Calculations on cubic VC (pressurized to 10 GPa) with GGA-PBEsol (remark: without LO-TO splitting) yield a highest phonon wavenumber at q = 0 (without LO–TO splitting) of 605 cm⁻¹.
With PET-OMAD-S (machine-learned potential), we obtain for ordered Hf0.5Zr0.5Se2 [P-4m2] (pressurized to 1 GPa) (remark: without LO-TO splitting) a highest phonon wavenumber at q = 0 (without LO–TO splitting) of 238 cm⁻¹.
With SevenNet-0 (machine-learned potential), we obtain for Pb2SnTiO6 [P4/mmm] (remark: without LO-TO splitting) a highest phonon wavenumber at q = 0 (without LO–TO splitting) of 715 cm⁻¹.
With MACE-MPA-0+D3(BJ) (machine-learned potential), we obtain for KScTi2O6 [P4/mmm] (remark: without LO-TO splitting) a highest phonon wavenumber at q = 0 (without LO–TO splitting) of 880 cm⁻¹.
With PET-OMAD-S (machine-learned potential), we obtain for Ba3Cd2Bi3 [P-4m2] (remark: without LO-TO splitting) a highest phonon wavenumber at q = 0 (without LO–TO splitting) of 134 cm⁻¹.
With SevenNet-0 (machine-learned potential), we obtain for BiRuTi2O6 [R3] (remark: without LO-TO splitting) a highest phonon wavenumber at q = 0 (without LO–TO splitting) of 544 cm⁻¹.
With PET-OMAD-S (machine-learned potential), we obtain for NbP [P-6m2] (remark: without LO-TO splitting) a highest phonon wavenumber at q = 0 (without LO–TO splitting) of 364 cm⁻¹. When NbP (non-centrosymmetric body-centred tetragonal (NbAs type), I41md) is measured, the highest zone-centre phonon is 389.2 cm⁻¹ (single crystal, 300 K, polarized micro-Raman).
With GGA-PBEsol, we obtain for ordered Ta0.5Nb0.5C [P-6m2] (remark: without LO-TO splitting) a highest phonon wavenumber at q = 0 (without LO–TO splitting) of 695 cm⁻¹.
Calculations on a sheet of Ge2CO2 (+3% biaxial strain in its plane) with PET-MAD-S 1.6 (machine-learned potential) (remark: without LO-TO splitting) yield a highest phonon wavenumber at q = 0 (without LO–TO splitting) of 794 cm⁻¹.
Calculations on NaCl-type HfC (pressurized to 10 GPa) with GGA-PBEsol (remark: without LO-TO splitting) yield a highest phonon wavenumber at q = 0 (without LO–TO splitting) of 487 cm⁻¹.
With PET-OMat-S (machine-learned potential), we obtain for La2NiAlO6 [P4/mmm] (remark: without LO-TO splitting) a highest phonon wavenumber at q = 0 (without LO–TO splitting) of 653 cm⁻¹.
Calculations on Fe2Ni3 [R-3m] with MACE-MPA-0 (machine-learned potential) (remark: without LO-TO splitting) yield a highest phonon wavenumber at q = 0 (without LO–TO splitting) of 274 cm⁻¹.